DFT results

1. NbAu [#123], -1% (001) biaxial strain: rSCAN electronic DOS in a window of about ±0.2 eV centered on the Fermi energy 0.814 states/eV per atom, average electron speed at the Fermi level 5.600 10⁵ m/s
2. Mn3NiS6 [#148]: r2SCAN meta-GGA (remark: doubtful) electronic DOS in a window of about ±0.2 eV centered on the Fermi energy 0.303 states/eV per atom, spin polarization ratio near the Fermi energy 99.95 %, max. atomic spin moment ms 3.898 μB
3. UPS [#129]: PBEsol+U magnetic moment per atom 0.72 μ_B/atom; vs lab value: saturation moment per atom 0.3433 μB (single crystal, 20 K, vibrating-sample magnetometry)
4. RbIn2GaI4 [P2/m]: GAM formation enthalpy -0.84 eV/atom